- Ta-V-Ir compound Ta3VIr2 in Fmm2, #42: PBEsol average volume per atom 16.5 Å^3/atom
- strontium lithium arsenide (SrLiAs) in P63/mmc, #194: MACE-MPA-0 (machine-learned potential) enthalpy of formation -1.03 eV per atom
- C3H6N8 in P-1, #2, at a pressure of 2 GPa: rVV10 average volume per atom 7.9 Å^3/atom; vs expt.: C3H6N8 (P-1) at ambient pressure: volume = 8.57 Å³/atom (150 K, diffraction)
- anticotunnite dilithium oxide, under uniaxial strain of -0.75% in the [001] direction: PBEsol average volume per atom 7.6 Å^3/atom; vs expt.: unstrained Li2O (Fm-3m): volume = 8.19 Å³/atom (diffraction)
- C2H6Hg in P21/c, #14, at a pressure of 1 GPa: PET-OMat-S+D3(BJ) (machine-learned potential) average volume per atom 9.8 Å^3/atom
- Zr5MnRh4 in P4/mmm, on the lattice of Ti5MnRh4: PBEsol average DOS within approximately ±0.2 eV of the Fermi level 0.707 states/eV per atom
- Fe-Ni compound Fe7Ni in Pmmm, #47, -0.75% isotropic strain within the (001) plane: MACE-MPA-0 (machine-learned potential) average volume per atom 11.7 Å^3/atom
- elemental rhodium in Im-3m, #229: r²SCAN mean Fermi speed 4.350 10⁵ m/s, spin polarisation in the vicinity of the Fermi level -35.92 %, total energy with respect to the face-centered cubic phase 328.6 meV atom⁻¹
- ordered Cs0.5K1.5S in I-42d, #122: r²SCAN conduction-band effective mass 0.37 m₀
- yttrium indium gallium arsenide (Y2InGa2As5) in I4mm, #107: PBEsol average volume per atom 21.8 Å^3/atom
- calcium nickel nitride in P4/mmm, #123, under uniaxial strain of +1.6% in the [001] direction: r²SCAN length of lattice vector a 3.557 Å, c-axis length 3.569 Å, ρ_calc 4.148 g/cm^3, mean NN distance 2.028 Å, distance from calcium to the closest atom in its first coordination shell 2.515 Å, longest center-to-vertex distance in the Ca coordination polyhedron 2.515 Å
- TlHCl2 in P21/m, #11: BEEF-vdW (remark: doubtful: it relaxed to a cell whose proportions differ from the given one's by over 8%) harmonic average of the effective mass of holes over crystal directions 1.217 m₀
- C6H6IP in P21/m, #11: r²SCAN-L conduction-band effective mass 1.53 m₀
- palladium gold phosphide (Pd5AuP) in P4/mmm, #123: r²SCAN elastic stiffness constant C33 251.3 GPa, elastic stiffness constant C44 40.71 GPa, Poisson's ratio from the Hill-averaged bulk and shear moduli 0.373, longitudinal wave velocity of the polycrystalline aggregate 4.541 km/s, transverse wave speed c_T in a polycrystalline solid 2.041 km/s, Θ_D (elastic) 275.6 K
- In3P2Sb in I4/mmm, at 1 GPa: r²SCAN-L average volume per atom 23.3 Å^3/atom
- Mo-Pt-Ga compound MoPtGa in Cmmm, #65: MS-PBEl average DOS within approximately ±0.2 eV of the Fermi level 0.545 states/eV per atom